Simulation summary

We ran r2SCAN+D3(BJ) on tellurium dioxide (space group C2/c, no. 15) and found that its calculated band gap is 3.0 eV. In experiments on TeO2 (P41212), the band gap is 3.58 eV (powder, 295 K, diffuse reflectance). When tin monoxide (space group Pmn2_1, no. 31) is calculated with DFT (r2SCAN) (remark: doubtful: the differences between the cells may be largely numerical noise or rounding), the average electron effective mass is 0.35 m_e. When AuSbO2 (space group R-3m) (-2% biaxial strain in the (0001) plane) is calculated with hybrid DFT (HSE06), the volume is 17 A^3/atom. When Al3Ga4NSb6 (space group R3m, no. 160) is calculated with DFT (r2SCAN), the density ρ is 4.952 g/cm^3, the mean nearest-neighbour (NN) spacing is 2.507 Å, the unit-cell edge length a is 4.212 Å, the c is 72.30 Å and the ⟨dNN⟩ (Sb site, 4-fold coordination) is 2.628 Å. When GeIr3La4 (space group Pmm2, no. 25) is calculated with DFT (r2SCAN), the unit-cell edge length a is 4.201 Å, the lattice parameter b is 4.360 Å, the c is 10.81 Å, the density ρ is 10.10 g/cm^3, the mean nearest-neighbour (NN) spacing is 2.852 Å and the min. Ge–1NN distance is 2.597 Å. When CrOPSi (space group Pmc2_1, no. 26) is calculated with DFT (PBEsol) (remark: not the ground state), the magnetization M is 1.1 μ_B/atom. We ran SevenNet-0 (machine-learned potential) on strontium pyroniobate (space group C2/m, no. 12) and found that its formation energy per atom is -2.9 eV/atom. We ran AM05 on Ge2PbSn (space group Cc, no. 9) and found that its calculated band gap is 0.0 eV. We ran DFT (PBEsol) on Se8WZr3 (space group R-3m, no. 166) and found that its electronic density of states near the Fermi level (within about 0.4 eV) is 0.445 states/eV per atom. When CrPS2 (space group C2/m, no. 12) is calculated with DFT (PBEsol) (remark: doubtful: it relaxed to a cell whose proportions differ from the given one's by over 8%), the formation energy per atom is -0.2 eV/atom. When Nb4Ru5Ta (space group P2/m, no. 10) (P = 7.5 GPa) is calculated with PET-OMat-S (machine-learned potential), the volume is 16 A^3/atom. When SiC (space group P3m1) is calculated with TPSS (remark: doubtful: it includes the strain energy of another functional's geometry), the E − E(P63mc) is 0.93 meV per atom. We ran DFT (LDA) on magnesium nitride (space group P6_3/mmc, no. 194) and found that its calculated minimum direct band gap is 1.393 eV. Measurements on Mg3N2 (Ia-3) find a band gap of 2.8 eV. We ran DFT (r2SCAN) on MnNb2Se4 (space group C2/m, no. 12) (FM spin arrangement) and found that its calculated band gap is 0.0 eV. We ran DFT (PBEsol) on AlGaO6W (space group P-31c, no. 163) and found that its lowest optical phonon frequency at Γ (imaginary shown as negative) is 68.32 cm^-1, its mean electronic dielectric constant ε∞ is 5.318, its n_avg (long-wavelength limit, mean over directions) is 2.306 and its linear birefringence (e-ray index minus o-ray index) is -0.234. We ran DFT (r2SCAN) on Nb2Ru3Sn2 (space group R3m, no. 160) (remark: doubtful: the gap is so narrow that the bands may be inverted) and found that its average electron effective mass is 0.27 m_e.